First-principles data

formula & symmetry & theory & remark & result & experiment \\
\hline
SrMnGeO5 & P63/mmc & r2SCAN+U & - & largest atomic moment 2.50 μB; magnetisation 0.00 T; lead of parallel spins over the best other order -76 meV per magnetic atom & - \\
copper metaborate & #132 & r2SCAN+U & - & largest atomic moment 0.68 μB; magnetisation 0.00 T; lead of parallel spins over the best other order -21.2 meV per magnetic atom & - \\
Mn$_2$PtAl & #62 & r2SCAN meta-GGA & - & largest atomic moment 3.71 μB; magnetisation 0.00 T; size of the spin polarisation at Fermi level 0.00 %; lead of parallel spins over the best other order -155 meV per magnetic atom & - \\
Mn$_4$FeSiB$_2$ & #140 & r2SCAN meta-GGA & - & largest atomic moment 2.39 μB; magnetisation 1.61 T; size of the spin polarisation at Fermi level 3 %; lead of parallel spins over the best other order 42 meV per magnetic atom & saturation moment per atom 0.8759 μB (polycrystal, 5 K, SQUID magnetometry) \\
Ti$_3$CrC & #11 & r2SCAN meta-GGA & - & largest atomic moment 2.33 μB; magnetisation 0.00 T; size of the spin polarisation at Fermi level 0.00 % & - \\
Y$_3$Ge & #62 & r2SCAN meta-GGA & the magnetic order is undecided & largest atomic moment 0.16 μB; magnetisation 0.11 T; size of the spin polarisation at Fermi level 22 %; lead of parallel spins over the best other order 0.6 meV per magnetic atom & - \\
Cs$_5$Ni$_2$Fe$_3$O$_{10}$ & #5 & r2SCAN+U & - & largest atomic moment 3.64 μB; magnetisation 0.00 T; lead of parallel spins over the best other order -363 meV per magnetic atom & - \\
Ni$_2$TiSiO$_6$ & #182 & r2SCAN+U & - & largest atomic moment 1.69 μB; magnetisation 0.00 T; lead of parallel spins over the best other order -1 meV per magnetic atom & - \\
FeCuAsI & #11 & r2SCAN+rVV10 & - & largest atomic moment 2.50 μB; magnetisation 0.00 T; size of the spin polarisation at Fermi level 0.00 %; lead of parallel spins over the best other order -36 meV per magnetic atom & - \\
ZrVZn & #99 & r2SCAN meta-GGA & - & largest atomic moment 1.62 μB; magnetisation 0.00 T; size of the spin polarisation at Fermi level 0.00 % & - \\
CsCl-type CoBe & - & r2SCAN meta-GGA & the magnetic order is undecided & largest atomic moment 0.51 μB; magnetisation 0.31 T; size of the spin polarisation at Fermi level 64 %; lead of parallel spins over the best other order 3.1 meV per magnetic atom & - \\
Sr$_3$V$_5$O$_{12}$ & #230 & r2SCAN+U & - & largest atomic moment 1.62 μB; magnetisation 0.32 T; lead of parallel spins over the best other order 19 meV per magnetic atom & - \\
Ti3Mn2N & R32 & r2SCAN meta-GGA & - & largest atomic moment 3.23 μB; magnetisation 0.00 T; size of the spin polarisation at Fermi level 0.00 %; lead of parallel spins over the best other order -106 meV per magnetic atom & - \\
MgCoNi & #74 & r2SCAN meta-GGA & - & largest atomic moment 1.86 μB; magnetisation 0.61 T; size of the spin polarisation at Fermi level 39 %; lead of parallel spins over the best other order 25 meV per magnetic atom & - \\
MoMnC & #33 & r2SCAN meta-GGA & - & largest atomic moment 2.79 μB; magnetisation 0.00 T; size of the spin polarisation at Fermi level 0.00 %; lead of parallel spins over the best other order -14 meV per magnetic atom & - \\
CoAgGe & #11 & r2SCAN meta-GGA & - & largest atomic moment 1.52 μB; magnetisation 0.00 T; size of the spin polarisation at Fermi level 0.00 %; lead of parallel spins over the best other order -34 meV per magnetic atom & - \\
Cs$_3$NiO$_2$ & #136 & r2SCAN meta-GGA & the magnetic order is undecided & largest atomic moment 0.82 μB; magnetisation 0.07 T; lead of parallel spins over the best other order 0.0 meV per magnetic atom & - \\
Nb$_2$MnAl$_5$ & #115 & r2SCAN meta-GGA & - & largest atomic moment 3.72 μB; magnetisation 0.00 T; size of the spin polarisation at Fermi level 0.00 %; lead of parallel spins over the best other order -8 meV per magnetic atom & - \\
Mn4Ir3Al4 & I4mm & r2SCAN meta-GGA & the magnetic order is undecided & largest atomic moment 3.73 μB; magnetisation 0.00 T; size of the spin polarisation at Fermi level 0.00 %; lead of parallel spins over the best other order -187.2 meV per magnetic atom & - \\
Ag$_5$(HF$_2$)$_2$F$_8$ & #12 & r2SCAN meta-GGA & the magnetic order is undecided & largest atomic moment 0.53 μB; magnetisation 0.05 T & - \\
SrFe$_4$O$_7$ & #163 & r2SCANh & - & largest atomic moment 3.93 μB; magnetisation 0.00 T; lead of parallel spins over the best other order -311 meV per magnetic atom & - \\
La$_4$Zn$_5$P & #63 & r2SCAN meta-GGA & the magnetic order is undecided & largest atomic moment 0.22 μB; magnetisation 0.09 T; size of the spin polarisation at Fermi level 17 % & - \\
LaNiB & #129 & r2SCAN meta-GGA & the magnetic order is undecided & largest atomic moment 0.29 μB; magnetisation 0.00 T; size of the spin polarisation at Fermi level 0.00 %; lead of parallel spins over the best other order -3 meV per magnetic atom & - \\
chromium diboride & #166 & r2SCAN meta-GGA & - & largest atomic moment 1.83 μB; magnetisation 0.00 T; size of the spin polarisation at Fermi level 0.00 %; lead of parallel spins over the best other order -38 meV per magnetic atom & CrB2 (P6/mmm): ordered moment 0.5 μB (for Cr, in a cycloidal order, by neutron scattering, on a very thin sample) \\
FeAl3N4 & P-42m & r2SCAN meta-GGA & - & largest atomic moment 3.34 μB; magnetisation 0.00 T & - \\
BaOsO3 & Pm-3m & DFT (PBEsol) & - & largest atomic moment 0.33 μB; magnetisation 0.14 T; size of the spin polarisation at Fermi level 9 %; lead of parallel spins over the best other order 6 meV per magnetic atom & - \\
La$_2$MgMnO$_6$ & #148 & r2SCAN+U & - & largest atomic moment 2.57 μB; magnetisation 0.00 T; lead of parallel spins over the best other order -4 meV per magnetic atom & - \\
NdMn$_2$SnSi & #107 & r2SCAN meta-GGA & 4f moments left out & largest atomic moment 3.67 μB; magnetisation 0.00 T; size of the spin polarisation at Fermi level 0.00 %; lead of parallel spins over the best other order -33 meV per magnetic atom & - \\
LaFeC$_2$ & #9 & r2SCAN meta-GGA & - & largest atomic moment 1.72 μB; magnetisation 0.00 T; size of the spin polarisation at Fermi level 0.00 %; lead of parallel spins over the best other order -71 meV per magnetic atom & - \\
YZr$_2$Te$_3$ & #59 & r2SCAN+rVV10 & - & largest atomic moment 0.35 μB; magnetisation 0.00 T; size of the spin polarisation at Fermi level 0.00 %; lead of parallel spins over the best other order -12 meV per magnetic atom & - \\
VCu$_3$P$_2$ & #115 & r2SCAN+rVV10 & - & largest atomic moment 1.63 μB; magnetisation 0.27 T; size of the spin polarisation at Fermi level 63 %; lead of parallel spins over the best other order 5.7 meV per magnetic atom & - \\
perovskite calcium manganite & #62 & SCAN & - & largest atomic moment 2.32 μB; magnetisation 0.00 T; lead of parallel spins over the best other order -50 meV per magnetic atom & ordered moment 2.75 μB (orthorhombic perovskite, for Mn) \\